* ScCdInO4 (R3m), P = 7.5 GPa: GGA-PBEsol low-frequency dielectric constant 12
* NaLaZr2O6 (P4/mmm): GGA-PBE cell parameter a 4.108 angstrom, lattice parameter c 8.368 angstrom, ρ 5.179 g/cm^3, mean nearest-neighbour distance 2.226 angstrom, minimum first-shell coordination distance d_min of La 2.741 angstrom, longest La bond length in the first coordination shell 2.904 angstrom
* LuYSc2O6 (P4/mmm): r²SCAN (remark: doubtful) hole conductivity effective mass (directional harmonic mean) 0.893 m_0
* LiOH (P4/nmm), -2% biaxial strain in the (001) plane: LDA cell volume per atom 8 Å³/atom [measured: unstrained LiOH (P4/nmm): volume = 9.08 Å³/atom (diffraction)]